- CdInAlO4 (R3m), on the lattice of MgInAlO4: PBEsol+U (remark: without LO-TO splitting) maximum zone-center phonon frequency (no LO-TO splitting) 828 1/cm
- Ge3Si5 (Cm), +0.75% uniaxial strain along [100]: GFN1-xTB (tight binding) (remark: without LO-TO splitting) maximum zone-center phonon frequency (no LO-TO splitting) 439 1/cm
- PdNi (Pm-3m): PBE (remark: without LO-TO splitting) maximum zone-center phonon frequency (no LO-TO splitting) 208 1/cm
- Ag2Cd (I4/mmm): PBEsol (remark: without LO-TO splitting) maximum zone-center phonon frequency (no LO-TO splitting) 138 1/cm
- hcp Ru, +0.5% biaxial strain in the (0001) plane: EAM (force field) (remark: without LO-TO splitting) maximum zone-center phonon frequency (no LO-TO splitting) 322 1/cm
- RuCo4Cu (C2/m): MACE-MPA-0 (machine-learned potential) (remark: without LO-TO splitting) maximum zone-center phonon frequency (no LO-TO splitting) 235 1/cm
- SrLaAlO4 (I4mm): MACE-MPA-0 (machine-learned potential) (remark: without LO-TO splitting) maximum zone-center phonon frequency (no LO-TO splitting) 617 1/cm
- TiTa5C6 (P-3m1): PET-OMat-S (machine-learned potential) (remark: without LO-TO splitting) maximum zone-center phonon frequency (no LO-TO splitting) 668 1/cm
- YHf2Zr (Pmm2), +3.6% uniaxial strain along [001]: r²SCAN (remark: without LO-TO splitting) maximum zone-center phonon frequency (no LO-TO splitting) 163 1/cm
- Ba2PbHfO6 (P4/mmm): PBE (remark: without LO-TO splitting) maximum zone-center phonon frequency (no LO-TO splitting) 691 1/cm
- PdCoB2 (I-4m2): PET-OMat-S (machine-learned potential) (remark: without LO-TO splitting) maximum zone-center phonon frequency (no LO-TO splitting) 711 1/cm
- NbRh3 (Pm-3m): PBE (remark: without LO-TO splitting) maximum zone-center phonon frequency (no LO-TO splitting) 209 1/cm
- CdZn3S3Se (P3m1): PBEsol (remark: without LO-TO splitting) maximum zone-center phonon frequency (no LO-TO splitting) 338 1/cm
- YHg (Pm-3m): WC (remark: without LO-TO splitting) maximum zone-center phonon frequency (no LO-TO splitting) 103 1/cm
- InGaAs2 (P3m1), -1.6% biaxial strain in the (0001) plane: GFN1-xTB (tight binding) (remark: without LO-TO splitting) maximum zone-center phonon frequency (no LO-TO splitting) 259 1/cm
- KIn2Ga (F-43m): WC (remark: without LO-TO splitting) maximum zone-center phonon frequency (no LO-TO splitting) 169 1/cm
- BAs (P63/mmc), -3% biaxial strain in the (0001) plane: GFN1-xTB (tight binding) (remark: without LO-TO splitting) maximum zone-center phonon frequency (no LO-TO splitting) 1014 1/cm; vs lab value: unstrained BAs (zinc blende, F-43m): highest zone-centre phonon = 697.7 cm⁻¹ (single crystal, Raman spectroscopy)
- NbPt3S4Se4 (P2/m): rVV10 (remark: without LO-TO splitting) maximum zone-center phonon frequency (no LO-TO splitting) 321 1/cm
- Pb2SbCl (P3m1): PBE (remark: without LO-TO splitting) maximum zone-center phonon frequency (no LO-TO splitting) 126 1/cm
- C40 TaGe2: PBEsol (remark: without LO-TO splitting) maximum zone-center phonon frequency (no LO-TO splitting) 252 1/cm
- wurtzite GaAs (P6_3mc), +1.5% biaxial strain in the (0001) plane, other dimensions held: Tersoff (force field) (remark: without LO-TO splitting) maximum zone-center phonon frequency (no LO-TO splitting) 337 1/cm; vs lab value: GaAs (P63mc): highest zone-centre phonon = 267 cm⁻¹ (nanostructure, Raman scattering at room temperature)
- CdHgSTe (R3m), at 0.5 GPa: r²SCAN (remark: without LO-TO splitting) maximum zone-center phonon frequency (no LO-TO splitting) 258 1/cm
- MoS2, sheet, +3% uniaxial strain along a shortest lattice vector: REBO (force field) (remark: without LO-TO splitting) maximum zone-center phonon frequency (no LO-TO splitting) 499 1/cm
- W2PtNi (Pmmm): PET-OMat-S (machine-learned potential) (remark: without LO-TO splitting) maximum zone-center phonon frequency (no LO-TO splitting) 211 1/cm